First-principles data

Fe(C₄H₄N₈)(SCN)₂·2H₂O (P1̄) by r2SCAN+rVV10 (remark: without LO-TO splitting) => highest Γ-point phonon frequency 3405 1/cm
potassium nitrate phase IV (Pnma) by r²SCAN (remark: without LO-TO splitting) => highest Γ-point phonon frequency 1432 1/cm
Zn2MnTe3 (Cc) by r2SCAN+rVV10 (remark: without LO-TO splitting) => highest Γ-point phonon frequency 199 1/cm
LuTa3O9 (P21/m) by r²SCAN (remark: has imaginary modes; without LO-TO splitting) => highest Γ-point phonon frequency 960 1/cm
Sn2O3 (R-3) by r2SCAN+rVV10 (remark: without LO-TO splitting) => highest Γ-point phonon frequency 653 1/cm
SrV(AsO₄)₂ (C2/m) by r2SCAN+U (remark: has imaginary modes; without LO-TO splitting) => highest Γ-point phonon frequency 926 1/cm
SrAgF₆ (P1̄) by r²SCAN (remark: without LO-TO splitting) => highest Γ-point phonon frequency 575 1/cm
magnesium telluride (R3m) by r2SCAN+rVV10 (remark: without LO-TO splitting) => highest Γ-point phonon frequency 277 1/cm
In(TeO3)F (P21/c) by r2SCAN+rVV10 (remark: without LO-TO splitting) => highest Γ-point phonon frequency 719 1/cm
triarsenic acid (P1̄) by r2SCAN+rVV10 (remark: has imaginary modes; without LO-TO splitting) => highest Γ-point phonon frequency 3485 1/cm
CsK2CoO2 (I4/mmm) by r²SCAN (remark: without LO-TO splitting) => highest Γ-point phonon frequency 709 1/cm
Ba₄Mn₃ScO₁₂ (R3̄m) by r2SCAN+U (remark: without LO-TO splitting) => highest Γ-point phonon frequency 717 1/cm
BaCaRu₂O₈ (R3̄) by r²SCAN (remark: without LO-TO splitting) => highest Γ-point phonon frequency 852 1/cm
zinc hexafluorogermanate (R3̄) by r²SCAN (remark: without LO-TO splitting) => highest Γ-point phonon frequency 661 1/cm
Sr₃B₂N₄ (Pm3̄m) by r²SCAN (remark: without LO-TO splitting) => highest Γ-point phonon frequency 1748 1/cm
CaPtF6 (P-31c) by r²SCAN (remark: without LO-TO splitting) => highest Γ-point phonon frequency 641 1/cm
delta-aluminium oxyhydroxide (Pmn2₁) by r²SCAN (remark: without LO-TO splitting) => highest Γ-point phonon frequency 2734 1/cm [measured: AlO(OH) (boehmite, orthorhombic, Cmc21): highest zone-centre phonon 3290 cm⁻¹ (powder, 300 K, FTIR)]
Mg₅In₂ (Ibam) by r²SCAN (remark: without LO-TO splitting) => highest Γ-point phonon frequency 280 1/cm
CaZn(SO₄)₂ (C2/m) by r²SCAN (remark: has imaginary modes; without LO-TO splitting) => highest Γ-point phonon frequency 1240 1/cm
Gd₃Lu₅O₁₂ (P1) by r²SCAN (remark: without LO-TO splitting) => highest Γ-point phonon frequency 600 1/cm
MnTh₆Cl₁₅ (Im3̄m) by r2SCAN+rVV10 (remark: has imaginary modes; without LO-TO splitting) => highest Γ-point phonon frequency 256 1/cm
Ba2GaHP4O14 (P-1) by r²SCAN (remark: has imaginary modes; without LO-TO splitting) => highest Γ-point phonon frequency 1442 1/cm
GdMoO₄Cl (C2/m) by r²SCAN (remark: without LO-TO splitting) => highest Γ-point phonon frequency 962 1/cm
Zn3WN4 (I-42m) by r²SCAN (remark: without LO-TO splitting) => highest Γ-point phonon frequency 888 1/cm
Sc2(SeO3)3 (P63/m) by r²SCAN (remark: without LO-TO splitting) => highest Γ-point phonon frequency 946 1/cm
Ca₂RhSbO₆ (P2₁/c) by r²SCAN (remark: without LO-TO splitting) => highest Γ-point phonon frequency 699 1/cm
cobalt ditelluride (P3̄m1) by r2SCAN+rVV10 (remark: without LO-TO splitting) => highest Γ-point phonon frequency 226 1/cm
MnTi₂(PO₄)₃ (R3̄c) by r2SCAN+U (remark: has imaginary modes; without LO-TO splitting) => highest Γ-point phonon frequency 1071 1/cm
Ba₂MnSe₂F₂ (P4̄m2) by r²SCAN (remark: without LO-TO splitting) => highest Γ-point phonon frequency 288 1/cm
Ca₅Sb₃F (I4/mcm) by r2SCAN+rVV10 (remark: without LO-TO splitting) => highest Γ-point phonon frequency 309 1/cm
PbVO₃Cl (Pnma) by r2SCAN+rVV10 (remark: without LO-TO splitting) => highest Γ-point phonon frequency 994 1/cm
chromium trioxide (Ama2) by r2SCAN+rVV10 (remark: without LO-TO splitting) => highest Γ-point phonon frequency 1068 1/cm